Simulation summary

According to r²SCAN, imiterite Ag2HgS2 has a calculated direct gap Eg^dir of 0.88 eV.
Experiment gives Cu6PS5Br (F-43m) a band gap of 2.2 eV (powder, UV-vis-NIR diffuse reflectance) and a density of 4.68 g/cm³ (298 K). At the HSE06 level, Cu6PS5Br (R3c) shows a calculated direct gap Eg^dir of 2.09 eV, a ρ_calc of 4.69 g/cc and an energy relative to competing phases of -11 meV per atom.
At the r2SCAN+D4 level, β-oxalic acid shows a calculated direct gap Eg^dir of 3.92 eV.
At the HSE06 level, Cu2ZnB2S5 (Cm) shows a calculated direct gap Eg^dir of 1.61 eV, a ρ_calc of 4.07 g/cc and an energy relative to competing phases of 78 meV per atom.
According to r2SCAN+rVV10, PdSe6Cl2 (P21/c) has a calculated direct gap Eg^dir of 1.25 eV.
At the HSE06 level, RbBaSb (F-43m) shows a calculated direct gap Eg^dir of 1.85 eV.
At the HSE06 level, barium indium niobate (Fm-3m) shows a calculated direct gap Eg^dir of 5.25 eV and a ρ_calc of 6.76 g/cc.
According to r2SCAN+U, NiCoO(PO4) (C2/c) has a calculated direct gap Eg^dir of 0.82 eV.
At the HSE06 level, barium magnesium orthosilicate (P63) shows a calculated direct gap Eg^dir of 5.90 eV.
According to HSE06, FePSe (P21/c) has a calculated direct gap Eg^dir of 1.20 eV.
According to HSE06, Cs2SbF5 (I4mm) has a calculated direct gap Eg^dir of 6.00 eV, a ρ_calc of 3.99 g/cc and an energy relative to competing phases of 34 meV per atom.
According to r2SCAN+D4, LiBi3O4I2 (Cmcm) has a calculated direct gap Eg^dir of 2.76 eV.
According to r2SCAN+rVV10, H4P2O7 (P1) has a calculated direct gap Eg^dir of 6.82 eV.
According to r²SCAN, CoMnS2 (P-4m2) has a calculated direct gap Eg^dir of 0.67 eV.
At the HSE06 level, Li10Cu2BN5 (R-3m) shows a calculated direct gap Eg^dir of 1.05 eV and a ρ_calc of 2.57 g/cc.
At the PBE level, Rb2CrF6 (Fm-3m) shows a calculated direct gap Eg^dir of 0.22 eV.
According to HSE06, niobium oxide dichloride (P21/c) has a calculated direct gap Eg^dir of 1.84 eV.
At the HSE06 level, Ca3Mg3N4 (P3m1) shows a calculated direct gap Eg^dir of 2.24 eV.
According to HSE06, CsNaTiO3 (Cmcm) has a calculated direct gap Eg^dir of 5.22 eV.
According to r²SCAN, LiSc2Cl6 (C2/c) has a calculated direct gap Eg^dir of 0.60 eV.
According to HSE06, KLiSi2O5 (P21) has a calculated direct gap Eg^dir of 6.80 eV.
At the HSE06+D3 level, SrGeOTeSe (P212121) shows a calculated direct gap Eg^dir of 2.77 eV, a ρ_calc of 5.29 g/cc and an energy relative to competing phases of 8 meV per atom.
Measurements on Bi2O3 (β, tetragonal, P-421c) find a band gap of 2.58 eV. At the r²SCAN level, bismuth(III) oxide (Pnma) shows a calculated direct gap Eg^dir of 1.99 eV.
At the HSE06 level, cobalt phosphosulfide (P21/c) shows a calculated direct gap Eg^dir of 1.83 eV.
As measured, Cu2ZnSiTe4 (I-42m) has a band gap of 1.47 eV (tetragonal) and a density of 5.77 g/cm³ (stannite, 300 K, X-ray). According to HSEsol, stannite Cu2ZnSiTe4 (I-42m) has a calculated direct gap Eg^dir of 1.18 eV, a ρ_calc of 5.84 g/cc and an energy relative to competing phases of -8 meV per atom.
According to HSE06, La2LuAlO6 (C2/m) has a calculated direct gap Eg^dir of 5.48 eV.
At the HSE06 level, calcite-type aluminum orthoborate shows a calculated direct gap Eg^dir of 8.09 eV, a ρ_calc of 3.61 g/cc and an energy relative to competing phases of 26 meV per atom.
As measured, MgSe (zincblende, F-43m) has a band gap of 4.0 eV. According to HSE06, magnesium selenide (P42/mnm) has a calculated direct gap Eg^dir of 3.61 eV.
According to HSE06, Nd2O2Te (I4/mmm) (remark: 4f levels left out) has a calculated direct gap Eg^dir of 2.99 eV.
According to r2SCAN+U, RbCuFeF7 (Cm) has a calculated direct gap Eg^dir of 1.67 eV.
At the HSE06 level, CaGa2O(BO3)2 (R32) shows a calculated direct gap Eg^dir of 5.79 eV, a ρ_calc of 3.14 g/cc and an energy relative to competing phases of 18 meV per atom.
In experiments on HgBr2 (Cmc21), the band gap is 3.3 eV. At the HSE06 level, mercuric bromide (Pnma) shows a calculated direct gap Eg^dir of 3.11 eV.